First-principles data

vanadium monoselenide (space group Cmcm), applied [010]–[001] shear of +0.75% by RPBE → maximum spin magnetic moment on a single atom 2.220 μ_B
CaMgCuS3 (space group P-6) by r2SCAN meta-GGA (remark: doubtful) → mean density of states in a window of roughly ±0.4 eV centred on EF 0.500 states/eV per atom
LuYPCl (space group R3m) by GGA-PBEsol → ΔHf -1.57 eV/atom
rock-salt indium nitride by optB88-vdW (remark: without LO-TO splitting) → ω_max(Γ) 236 cm-1 [measured: InN (F-43m): highest zone-centre phonon 457 cm⁻¹ (film, Raman scattering)]
GeSiO4 (space group P21/c), -0.5% uniaxial strain along [010] by PW91 (remark: doubtful: the differences between the cells may be largely numerical noise or rounding) → electron effective mass m* 0.36 m_0
Hg2ZnTe3 (space group C2) by GGA-PBEsol (remark: doubtful) → hole effective mass (harmonic mean over directions) 0.497 m_0
TiW4 (space group Fmmm), +1.6% (001) biaxial strain by GGA-PBE → volume per atom 16.5 Å3/atom
tantalum arsenide (space group P63/mmc) by PET-OMat-S (machine-learned potential) → ΔHf -0.41 eV/atom
LiCoPtO4 (space group Imma) by PBE+U → maximum spin magnetic moment on a single atom 0.000 μ_B
delta-WN (space group P-6m2), -0.8% uniaxial strain along [1-100] by SevenNet-0 (machine-learned potential) → strain-induced change in total energy 0.666 meV/atom, axial stress under uniaxial loading (tensile positive) -2.584 GPa
cubic barium zirconate (space group Pm-3m), +0.75% (001) biaxial strain by DFT-LDA → min. optical phonon freq. at Γ (imag. as negative) 96.07 cm-1, average ε∞ 4.930 [measured: unstrained BaZrO3 (Pm-3m): electronic permittivity 4]
In3ScO6 (space group R3) by MACE-MPA-0 (machine-learned potential) → ΔHf -2.19 eV/atom
Cd2SnGeO6 (space group R3) by MACE-MPA-0 (machine-learned potential) → compression modulus 153 GPa
Ba2TiSnO6 (space group Fm-3m) by r2SCAN meta-GGA → computed band gap Eg 3.41 eV
RuAl2 (space group Fddd) by GGA-PBEsol → volume per atom 13.7 Å3/atom
ordered W0.5Mo0.5S2 (space group P21/m) by PBE+D3(BJ) → volume per atom 17.6 Å3/atom